formula & symmetry & method & cell volume per atom [Å3/atom] & experiment \\
\hline
IrTaGe & P-43m & DFT (PBEsol) & 18.5 & - \\
SnZnRhRu & F-43m & DFT (PBEsol) & 14.7 & - \\
β-Cu4Ti & - & EAM (force field) & 13.0 & - \\
Zr3O & P6322 & SevenNet-0 (machine-learned potential) & 18.3 & Zr3O (R-3c): volume 17.83 Å³/atom (diffraction) \\
RhNiP & P-62m & r2SCAN+rVV10 & 11.7 & - \\
BaPt2Zn4 & P42/mnm & r2SCAN+D3(BJ) & 18.1 & - \\
Ca2LaInSe3S & Pm & MS1 & 28.2 & - \\
BiLa3Te2 & C2/m & HISS & 34.7 & - \\
Al2GaNiPd2Hf3 & Amm2 & r2SCAN meta-GGA & 16.6 & - \\
In3Au2IrY3 & P-62m & r2SCAN meta-GGA & 22.3 & - \\
AlInSe3 & Cc & DFT (PBEsol) & 26.5 & - \\
Sn4ZnPt3La2 & P-4m2 & PET-MAD-S 1.6 (machine-learned potential) & 22.7 & - \\
Mg4MnCd3S4Te4 & Cm & DFT (PBEsol) & 27.7 & - \\
MgFe2 & P63/mmc & PET-OMat-S (machine-learned potential) & 13.8 & - \\
AlInCu2Se4 & I-42m & PET-OMat-S (machine-learned potential) & 23.7 & - \\
Cu2Sb3 & R-3c & DFT (PBEsol) & 21.0 & - \\
GaAgOS & P21/c & DFT (PBEsol) & 17.9 & - \\
ReTaSi & P-62m & PET-OMat-S (machine-learned potential) & 15.0 & - \\
CuBaSi & P-6m2 & DFT (PBEsol) & 24.1 & - \\
W2Mn4GeSi & P4/mmm & r2SCAN meta-GGA & 12.3 & - \\
CsRb2Cr3Se6 & Cm & HSE06 hybrid DFT & 25.4 & - \\
Ti5W & Cmmm & DFT-LDA & 15.8 & - \\
TeO2 & Fdd2 & r2SCAN meta-GGA & 16.0 & TeO2 (P41212): volume 14.70 Å³/atom (diffraction) \\
TaOI2 & C2/m & PET-MAD-S 1.6+D3(BJ) (machine-learned potential) & 26.6 & volume 26.61 Å³/atom (293 K, diffraction) \\
Sr2ZnHgO4 & P2/m & r2SCAN meta-GGA & 19.7 & - \\
V2W2S5Te3 & Pm & SCAN+rVV10 & 20.7 & - \\
ordered Cd0.5Zn0.5Te & P3m1 & DFT (PBEsol) & 31.0 & - \\
In2RbCsO2 & P1 & MACE-MPA-0 (machine-learned potential) & 28.8 & - \\
Sn2Ca & R-3m & DFT (PBEsol) & 30.5 & - \\
IrTi & P4/mmm & DFT (PBEsol) & 14.6 & volume 14.74 Å³/atom (diffraction) \\
Ag2BeSiTeSe3 & P1 & HSE06 hybrid DFT & 23.7 & - \\
InNb3 & P4/mmm & optB88-vdW & 19.1 & InNb3 (Pm-3n): volume 18.64 Å³/atom (diffraction) \\